Computed values

When CaMgS2 (R-3m) is calculated with DFT (PBEsol), the mean atomic volume is 19.8 Å³/atom.
When KRbRuO2Cl4 (I-4m2) is calculated with SCAN+rVV10, the mean atomic volume is 23.4 Å³/atom.
We ran PBEsol+D3 on cadmium(II) selenide (CdSe) (I4/m) and found that its mean atomic volume is 32.7 Å³/atom. In experiments on CdSe (P63mc), the volume is 28.05 Å³/atom (diffraction).
When niobium diphosphide (NbP$_2$) (C2/m) (under uniaxial strain of +3.6% in the [010] direction, other dimensions fixed) is calculated with DFT (r2SCAN), the mean NN distance is 2.478 Å, the shortest P–neighbor distance in the first coordination shell is 2.204 Å and the distance from P to its farthest first-shell neighbor is 2.955 Å.
We ran DFT (r2SCAN) on BeNaAs (P$\bar{6}$m2) and found that its mean atomic volume is 19.0 Å³/atom. Measurements on BeNaAs (P63/mmc) find a volume of 18.85 Å³/atom (diffraction).
When CuAg$_2$SiTe$_4$ (I$\bar{4}$2m) (+1% uniaxial deformation along [001]) is calculated with DFT (r2SCAN) (remark: without LO-TO splitting), the highest Γ-point phonon frequency is 320 cm^-1.
We ran LAK on TiAgAl2 (P4mm) (remark: doubtful: it includes the strain energy of another functional's geometry) and found that its formation enthalpy is -0.03 eV per atom.
We ran hybrid DFT (HSE06) on Ca$_2$SiAl (Cmcm) (remark: without LO-TO splitting) and found that its highest Γ-point phonon frequency is 341 cm^-1.